Calculated properties

r2SCAN meta-GGA predicts that NbMoS3 in P21/m (+1.5% shear strain between [001] and [010]) has a density of states within about 0.2 eV of the Fermi energy of 0.325 states/eV per atom, a strain energy of 0.720 meV atom⁻¹ and a shearing stress (τ) of 0.878 GPa.

DFT (PBEsol) gives SnCuCe in P6_3mc a calculated band gap of 0.00 eV.

DFT-LDA predicts that InCuNi in P3m1 has a density of states within about 0.2 eV of the Fermi energy of 0.500 states/eV per atom and a mean Fermi velocity ⟨vF⟩ of 5.918 10⁵ m/s.

DFT (PBEsol) predicts that ordered KCl0.75Br0.25 in R-3m (+1% biaxial strain in the (0001) plane) has an effective mass of electrons of 0.42 m_e.

AM05 gives rhodium metal in P6_3/mmc a min. optical phonon freq. at Γ (imag. as negative) of 105.0 cm^-1.

DFT-LDA gives ZnBe5O6 in Cm a volume of 7.4 Å³ per atom.

Measurements on unstrained Ge3N4 (Fd-3m) find a refractive index of 2.4 (Brillouin scattering combined with laser ultrasonics). DFT (PBEsol) gives alpha-germanium(IV) nitride (-2.4% biaxial strain in the (0001) plane, other dimensions held) a min. optical phonon freq. at Γ (imag. as negative) of 105.8 cm^-1, a mean clamped-ion dielectric constant of 5.040, a directionally averaged long-wavelength refractive index of 2.245 and a birefringence Δn (ne − no) of 0.023.

MACE-MPA-0 (machine-learned potential) gives Ga3NPAs in Cm a Voigt–Reuss–Hill shear modulus of 34.73 GPa, a Hill Young's modulus EH of 89.98 GPa, a Hill-averaged Poisson ratio of 0.295, an estimated Vickers hardness (empirical correlation) of 5.245 GPa, a polycrystalline P-wave velocity of 4.927 km/s and a transverse wave speed cT in a polycrystalline solid of 2.656 km/s.

rev-vdW-DF2 predicts that ordered PbS0.25Se0.75 in Pmm2 has a calculated smallest direct gap of 0.291 eV.

DFT (PBEsol) gives Mo2AlB2 in Cmmm (on the lattice of Mn2AlB2) a density of states within about 0.2 eV of the Fermi energy of 0.299 states/eV per atom.

optB86b-vdW gives ScAlN2 in I41/amd (remark: doubtful: it includes the strain energy of another functional's geometry) a relative energy vs. the P3m1 polymorph of -59.39 meV atom⁻¹.

Experiment gives Si (Fd-3m) a volume of 20.02 Å³/atom (298 K, diffraction). CHGNet 0.3.0 (machine-learned potential) gives diamond cubic silicon a volume of 20.4 Å³ per atom.

PBE+U gives Fe4In2O9 in Pbam a net magnetization of 0.00 Bohr magnetons per atom.

r2SCAN meta-GGA predicts that Heusler SnFe2Ti (-2.4% biaxial strain in the (001) plane) has a min. optical phonon freq. at Γ (imag. as negative) of 230.4 cm^-1.

In the lab, Cu (Fm-3m) shows a C44 of 75 GPa (from elastic measurements). DFT (PBE) gives Cu in Fm-3m an elastic modulus C44 of 78.44 GPa.

DFT (PBEsol) predicts that PdLi in P-6m2 (+1.5% biaxial strain in the (10-10) plane) has a density of states within about 0.2 eV of the Fermi energy of 0.335 states/eV per atom, a mean Fermi velocity ⟨vF⟩ of 7.375 10⁵ m/s, a strain energy of 2.650 meV atom⁻¹ and an average in-plane stress (σxx + σyy)/2 (tensile > 0) of 2.254 GPa.